We ran PBEsol+D3 on Cd4Zn2S5Te [P3m1] and found that its computed E<sub>gap</sub> is 0.37 eV.
In experiments on KCl (Fm-3m), the band gap is 8.5 eV (NaCl type). When rock-salt KCl [Fm-3m] is calculated with GW (G₀W₀@PBE), the computed E<sub>gap</sub> is 8.11 eV.
In the lab, Ba0.5Sr0.5TiO3 (alloy, Pm-3m) shows an optical gap of 3.05 eV (film, spin-coated at 5500 rpm on Si(100), annealed 850 C, reflectance Tauc plot). When BaSrTi2O6 [P4/mmm] (+2.4% uniaxial strain along [100]) is calculated with DFT-PBEsol, the computed E<sub>gap</sub> is 1.72 eV.
In experiments on CaCd2P2 (P-3m1) at ambient pressure, the band gap is 1.58 eV (powder, photoluminescence). We ran DFT-r2SCAN on trigonal CaCd<sub>2</sub>P<sub>2</sub> [P-3m1] (1.5 GPa) and found that its computed E<sub>gap</sub> is 1.36 eV.
We ran PBE0 on BiSb [P2/c] (+1% biaxial strain in the (001) plane) and found that its computed E<sub>gap</sub> is 0.00 eV.
We ran LDA (VWN) on trigonal ordered CdS<sub>0.5</sub>Te<sub>0.5</sub> [P3m1] (ε_[11-20] = +1%, uniaxial) and found that its computed E<sub>gap</sub> is 0.00 eV.
When tetragonal Li<sub>4</sub>AsH [I4<sub>1</sub>/a] is calculated with DFT-PBEsol, the computed E<sub>gap</sub> is 0.89 eV.
When SnSi9 [R3m] is calculated with DFT (LDA), the computed E<sub>gap</sub> is 0.00 eV.
When tetragonal BaSnO<sub>2</sub> [P4mm] is calculated with SCAN, the computed E<sub>gap</sub> is 1.09 eV.
We ran DFT-PBE on orthorhombic ordered Sn<sub>0.75</sub>Si<sub>0.25</sub>O<sub>2</sub> [Cmmm] ((100)-plane biaxial strain: +3%) and found that its computed E<sub>gap</sub> is 0.61 eV.
When a 2D slab of ordered ReS1.5Se0.5 is calculated with WC, the computed E<sub>gap</sub> is 0.00 eV.
Measurements on unstrained PtSn4 (orthorhombic PtSn4 type, Ccce) find a band gap of 0 eV (metallic, no gap). When orthorhombic PtSn<sub>4</sub> [Ccce] ((001)-plane biaxial strain: -1.5%) is calculated with DFT (LDA), the computed E<sub>gap</sub> is 0.00 eV.
When HfSiC2 [P3m1] is calculated with HSE03, the computed E<sub>gap</sub> is 1.15 eV.
We ran DFT-HSE06 on rhombohedral BaAl<sub>2</sub>HfO<sub>6</sub> [R32] and found that its computed E<sub>gap</sub> is 4.57 eV.
Experimentally, ZnSiAs2 (I-42d) has a band gap of 1.7 eV (chalcopyrite, 300 K, direct). We ran DFT-PBE on chalcopyrite zinc silicon arsenide and found that its computed E<sub>gap</sub> is 1.13 eV.
We ran DFT-PBE on orthorhombic BaCaAu<sub>2</sub>Si<sub>2</sub> [Pmm2] (ε_[001] = -4.5%, uniaxial) and found that its computed E<sub>gap</sub> is 0.00 eV.
We ran LDA (VWN) on trigonal TiReS<sub>3</sub>Se [P3m1] and found that its computed E<sub>gap</sub> is 0.00 eV.
When SrAl2ZrO6 [P4/mmm] (on the lattice of BaAl2ZrO6) is calculated with AM05, the computed E<sub>gap</sub> is 1.66 eV.
We ran DFT-PBE on orthorhombic HfWSn<sub>2</sub>O<sub>8</sub> [Pmmm] (at the lattice parameters of HfWTi<sub>2</sub>O<sub>8</sub>) and found that its computed E<sub>gap</sub> is 0.00 eV.
When trigonal VTa<sub>2</sub>C<sub>3</sub> [P-3m1] (at the lattice parameters of HfTa<sub>2</sub>C<sub>3</sub>) is calculated with DFT-r2SCAN, the computed E<sub>gap</sub> is 0.00 eV.
We ran DFT-HSE06 on trigonal GaAl<sub>2</sub>As<sub>3</sub> [P3m1] and found that its computed E<sub>gap</sub> is 1.81 eV.
When orthorhombic BaCaTi<sub>2</sub>O<sub>6</sub> [Cmcm] is calculated with DFT-PBEsol, the computed E<sub>gap</sub> is 1.93 eV.
Measurements on CsSnI2Br (phase not stated) find an optical gap of 1.37 eV (Tauc plot). We ran DFT-r2SCAN on orthorhombic CsSnI<sub>2</sub>Br [Imma] (ordered, space group Imma) and found that its computed E<sub>gap</sub> is 0.46 eV.
When tetragonal divanadium nitride (V<sub>2</sub>N) [I4<sub>1</sub>/amd] is calculated with SCAN, the computed E<sub>gap</sub> is 0.00 eV.
When CdHgZn2Se4 [P3m1] (+1% biaxial strain in the (0001) plane) is calculated with DFT-PBE, the computed E<sub>gap</sub> is 0.19 eV.
We ran TPSS on tetragonal ordered Sn<sub>0.25</sub>Ge<sub>0.625</sub>Si<sub>0.125</sub> [I-42m] ((001)-plane biaxial strain: -1%) and found that its computed E<sub>gap</sub> is 0.00 eV.
We ran PBE0@PBE on monoclinic ordered Mg<sub>0.25</sub>Zn<sub>0.75</sub>Se [Pm] and found that its computed E<sub>gap</sub> is 3.30 eV.
When tetragonal MgGd<sub>2</sub>Ge<sub>2</sub> [P4/mbm] ((100)-plane biaxial strain: +1%) is calculated with LDA (VWN), the computed E<sub>gap</sub> is 0.00 eV.
When tetragonal Sr<sub>3</sub>HfSnO<sub>7</sub> [I4mm] ((001)-plane biaxial strain: +1.5%) is calculated with revPBE, the computed E<sub>gap</sub> is 2.91 eV.
We ran HSE06@PBE on ZrSn4S10 [P-3m1] and found that its computed E<sub>gap</sub> is 1.85 eV.
Experiment gives SnSSe (alloy, P-3m1) a band gap of 1.59 eV (nanostructure, diffuse reflectance). When monoclinic SnSSe [C2/m] (ε_[010] = +1%, uniaxial) is calculated with DFT (LDA), the computed E<sub>gap</sub> is 0.43 eV.
Experiment gives MoSSe (P3m1) an optical gap of 1.78 eV (film, 1 layer, 0 K, photoluminescence of the neutral exciton). When hexagonal MoSSe [P6<sub>3</sub>mc] is calculated with DFT-HSE06, the computed E<sub>gap</sub> is 1.20 eV.